DFT-PBE gives HfSiC2 (space group P3m1) a calculated direct gap E<sub>g</sub>,dir of 0.933 eV.

PBE0 predicts that Ga<sub>2</sub>PAs (space group #156) has a calculated direct gap E<sub>g</sub>,dir of 2.187 eV. Experiment gives GaP0.5As0.5 (alloy, F-43m) a smallest direct gap of 2.04 eV (polycrystal, 1e+17 carriers per cm³, 300 K, electroreflectance).

optB88-vdW predicts that Ba<sub>2</sub>ZrTiO<sub>6</sub> (space group #123) (uniaxial strain ε = +2% along [001]) has a calculated direct gap E<sub>g</sub>,dir of 2.254 eV.

DFT-HSE06 predicts that SrPbTi<sub>2</sub>O<sub>6</sub> (space group #121) (same cell size and shape as SrCaTi<sub>2</sub>O<sub>6</sub>) has a calculated direct gap E<sub>g</sub>,dir of 3.435 eV.

HSE06@PBE gives HfZrSe<sub>4</sub> (space group #164) ((0001)-plane biaxial strain: +2.25%, cell clamped out of plane) a calculated direct gap E<sub>g</sub>,dir of 1.910 eV.

optB86b-vdW predicts that W<sub>4</sub>S<sub>3</sub>Se<sub>5</sub> (space group #156) (biaxially strained by +1% in the (0001) plane) has a calculated direct gap E<sub>g</sub>,dir of 0.947 eV.

GFN1-xTB (tight binding) predicts that GeSi<sub>2</sub>N<sub>4</sub> (space group #11) has a calculated direct gap E<sub>g</sub>,dir of 3.884 eV.

GW (G₀W₀@PBEsol) gives YSc<sub>2</sub>AlN<sub>4</sub> (space group #6) a calculated direct gap E<sub>g</sub>,dir of 2.985 eV.

TPSS predicts that Sc<sub>2</sub>TaNbO<sub>8</sub> (space group #3) (uniaxial strain ε = +2.4% along [100]) has a calculated direct gap E<sub>g</sub>,dir of 3.748 eV.

DFT-PBE predicts that ScGa<sub>2</sub>AlN<sub>4</sub> (space group #6) (+2% axial strain along [010] at fixed cross-section) has a calculated direct gap E<sub>g</sub>,dir of 2.540 eV.

GW (G₀W₀@PBEsol) predicts that TiSiO<sub>4</sub> (space group #216) has a calculated direct gap E<sub>g</sub>,dir of 7.303 eV.

AM05 gives LaYO<sub>3</sub> (space group #156) a calculated direct gap E<sub>g</sub>,dir of 4.438 eV.

DFT (LDA) predicts that ScGaN<sub>2</sub> (space group #166) has a calculated direct gap E<sub>g</sub>,dir of 2.848 eV.

DFT-HSE06 predicts that Pb2TiSnO6 (space group P4/mmm) has a calculated direct gap E<sub>g</sub>,dir of 3.475 eV.

GW (G₀W₀@PBE) predicts that wurtzite LiBr has a calculated direct gap E<sub>g</sub>,dir of 7.492 eV. In the lab, LiBr (Fm-3m) shows a band gap of 7.9 eV.

HSE06@PBE predicts that GeSi<sub>2</sub> (space group #156) has a calculated direct gap E<sub>g</sub>,dir of 1.901 eV.

HSE06@PBE predicts that B<sub>6</sub>N<sub>5</sub>P (space group #8) (biaxially strained by -2% in the (010) plane) has a calculated direct gap E<sub>g</sub>,dir of 3.269 eV.

DFT (LDA) predicts that MgBi<sub>2</sub>SnO<sub>6</sub> (space group #146) has a calculated direct gap E<sub>g</sub>,dir of 3.210 eV.

DFT-PBE predicts that AuSbO<sub>2</sub> (space group #156) has a calculated direct gap E<sub>g</sub>,dir of 1.446 eV.

HSE06@PBE gives AlN (uniaxial strain ε = +1% along [11-20]) a calculated direct gap E<sub>g</sub>,dir of 5.311 eV. Experimentally, unstrained AlN (P63mc) has a band gap of 6.3 eV (direct).

DFT-r2SCAN predicts that Sr2TiSnO6 (space group I4/m) has a calculated direct gap E<sub>g</sub>,dir of 3.356 eV.

HSE06@PBE predicts that Sn3SSe5 (space group R3) (+1.5% biaxial strain in the (0001) plane) has a calculated direct gap E<sub>g</sub>,dir of 1.188 eV. Experiment gives unstrained Sn3SSe5 (alloy, P-3m1) an optical gap of 1.41 eV (300 K, piezoreflectance).

DFT-HSE06 predicts that LiCa<sub>2</sub>LaTi<sub>4</sub>O<sub>12</sub> (space group #139) (at a pressure of 16 GPa) has a calculated direct gap E<sub>g</sub>,dir of 3.596 eV.

GW (G₀W₀@PBE) gives tausonite (SrTiO<sub>3</sub>) (uniaxial strain ε = +0.5% along [001]) a calculated direct gap E<sub>g</sub>,dir of 3.539 eV. Experiment gives unstrained SrTiO3 (cubic perovskite, Pm-3m) a smallest direct gap of 3.75 eV.